Computed values

We ran r2SCAN+D3(BJ) on Zr2NbIn in P4/mmm and found that its formation enthalpy is -0.2 eV atom⁻¹.
We ran PBEsol on a (100)-cut slab of CaPd2InGa (≈9-Å-thick layer, indices in the ordered crystal's lattice basis) and found that its lattice constant a is 4.342 Å, its b is 10.60 Å, its mean nearest-neighbour (NN) spacing is 2.606 Å and its geometric thickness (center to center of the outermost atoms) is 6.867 Å.
When Hf4Zr12AsP15 in I4/mmm, #139 is calculated with HSE06, the D(E) averaged from about 0.4 eV below to about 0.4 eV above EF is 0.373 states/eV per atom.
We ran MACE-MPA-0 (machine-learned potential) on a Mn substitutional on Rh (Mn(Rh)) in Ru2RhAl3 in P4/mmm, #123 (1 of 4 replaced) and found that its energy of substitution is 1.7 eV.
We ran r2SCAN on Ca3MnNiO6 in R-3c, #167 (remark: not the ground state) and found that its largest atomic spin magnetic moment is 2.581 μ_B. Experimentally, it has an ordered moment of 2.2 μB (for Mn, neutron powder diffraction).
We ran PBEsol on ScNi3PtAu in R3m, #160 and found that its D(E) averaged from about 0.4 eV below to about 0.4 eV above EF is 0.989 states/eV per atom, its arithmetic mean of the Voigt and Reuss shear moduli is 85.26 GPa, its E_VRH is 222.8 GPa, its largest normal-mode wavenumber at the simulation cell's Brillouin-zone center is 350.9 cm⁻¹, its Poisson's ratio (Hill) is 0.307 and its polycrystalline longitudinal sound velocity is 4.973 km/s.
When neutral antisite As on the In sublattice (As(In)) (site 2 of 2) in InGaAsSb in P1, #1 (supercell of 32 atoms) is calculated with r2SCAN, the average outward breathing displacement of the defect's nearest neighbours is -0.006 Å and the largest host-atom relaxation distance is 0.165 Å.
When MnZnGa4O8 in F-43m, #216 is calculated with HSE06, the largest atomic spin magnetic moment is 4.529 μ_B and the mixing energy relative to ZnGa2O4 and MnGa2O4 in the Fd-3m structure is 1.335 meV per atom.